Computed values

## V2SiO4 (Fd-3m)
spin-polarised G₀W₀@HSE06 (with PBEsol+U's spin-orbit coupling added) results
exchange splitting of the conduction band minimum from G0W0 on top of HSE06 including spin-orbit coupling: 0.00 eV
fundamental gap from one-shot GW on top of HSE06 including spin–orbit effects: 3.55 eV
energy of the lowest unoccupied d state above the CBM (G0W0 on HSE06, with SOC): 0.00 eV

## LiAg3O2 (Ibam)
r2SCAN results
E_f: -0.7 eV per atom

## Y3AlN (Pm-3m)
r2SCAN results
net magnetization: 0.0 μ_B/atom

## LaNiCd (Cmcm)
r2SCAN results
net magnetization: 0.0 μ_B/atom

## B1 yttrium antimonide
r2SCAN results
E_f: -1.4 eV per atom
lab value: formation enthalpy = -53 kcal/mol (NaCl type)

## Nd2Mn3Cu9As7 (P-6)
r2SCAN results
remark: 4f moments left out
net magnetic moment per magnetic atom with unconstrained spin directions: 0.00 Bohr magnetons
net magnetization μ₀M with unconstrained spin directions: 0.00 T

## (11-3)-oriented SrLaMgRuO6 surface (Pc)
r2SCAN results
specific surface energy: 1.4 J/m²

## (100)-oriented double perovskite K2LiInF6 surface
r2SCAN results
ionization energy: 7.4 eV

## Fe6Ga (R-3m)
r2SCAN results
largest atom-resolved magnetic moment: 2.77 Bohr magnetons
μ_0M_s: 2.13 T
absolute spin polarisation at the Fermi level: 22 %
energy of the lowest non-ferromagnetic order relative to the ferromagnetic state: 67.6 meV per magnetic atom

## CsCl-type ThBi
r2SCAN results
mean atomic volume: 31 Å³ per atom

## MgHfCu4 (F-43m)
the RPA on formation and cohesion (on r²SCAN's orbitals) results
E_coh (RPA): 3.57 eV per atom
RPA formation energy: -0.12 eV per atom

## ZnBe2Te3 (Cc)
r2SCAN results
E_f: -0.5 eV per atom

## CuZrTiS4 (Imma)
PBEsol results
mean atomic volume: 18 Å³ per atom

## ordered Cd0.8Zn0.2Te (R3m)
r²SCAN+rVV10 results
bulk modulus B: 44 GPa

## Ca5Re2N6 (C2/c)
HSE06 under pressure (with r²SCAN's cells and pressures) results
HSE06 volume deformation potential of the minimum direct band gap: 0.32 eV

## ScMn6Si6 (P6/mmm)
r2SCAN results
largest atom-resolved magnetic moment: 2.20 Bohr magnetons
μ_0M_s: 0.00 T
absolute spin polarisation at the Fermi level: 0.00 %
energy of the lowest non-ferromagnetic order relative to the ferromagnetic state: -11 meV per magnetic atom

## CrAl3 (I4/mmm), compare: mixture
PBEsol against the same mixture relaxed again results
formation energy with respect to competing phases (PBEsol): -64 meV per atom

## Gd2TeO6 (P212121)
HSE06 results
E_f: -2.6 eV per atom

## Sc4BiS2 (Cmcm)
r2SCAN results
net magnetization: 0.0 μ_B/atom

## (40-1)-oriented ordered CdSnAs1.5P0.5 surface (C2)
r²SCAN+rVV10 results
specific surface energy: 0.8 J/m²

## chalcopyrite cadmium tin phosphide
diffusion Monte Carlo on cohesion (with LDA's fixed nodes) results
DMC cohesive energy: 2.99 eV per atom

## Nb5Ga3 (I4/mcm), no spin
r2SCAN results
mean atomic volume: 17 Å³ per atom
lab value: Nb5Ga3 (I4/mcm): volume = 16.78 Å³/atom (diffraction)

## La2Mn2O3S2 (I4/mmm)
HSE06 results
calculated smallest valence-to-conduction band separation at the same k-point: 3.20 eV

## Y2Ru (I4/mcm)
r²SCAN+Gutzwiller results
quasiparticle mass renormalisation m*/m_DFT within the Gutzwiller approximation (GA): 1.01

## Zr2TaC2 (C2/c)
r2SCAN results
bulk modulus B: 190 GPa

## Ra3Ge4P6 (P21/m)
DD-r²SCANH with spin-orbit coupling results
difference between the lowest direct and fundamental band gaps (E_dir − Eg) in DD-r2SCANH: 0.13 eV

## Hf5Ge3 (P63/mcm)
PBEsol results
bulk modulus B: 143 GPa

## La2MnGe4 (Amm2)
r2SCAN results
net magnetization: 0.0 μ_B/atom

## LaAgZnAs2 (P21/m)
a fit to the RPA's screening (on r²SCAN's bands) results
inverse range of the dielectric screening: 1.27 Å⁻¹

## NaGa(SO4)2 (C2/m)
r²SCAN+rVV10 results
theoretical density: 3.40 g/cc
formation energy with respect to competing phases: -13 meV per atom
E_coh per atom: 4.55 eV per atom

## maldonite (Au2Bi), (331) slab
r²SCAN+D4 results
vacuum work function: 4.5 eV

## Mn3(P2O7)2 (P21/c)
r²SCAN+U results
theoretical density: 3.34 g/cc
formation energy with respect to competing phases: 24 meV per atom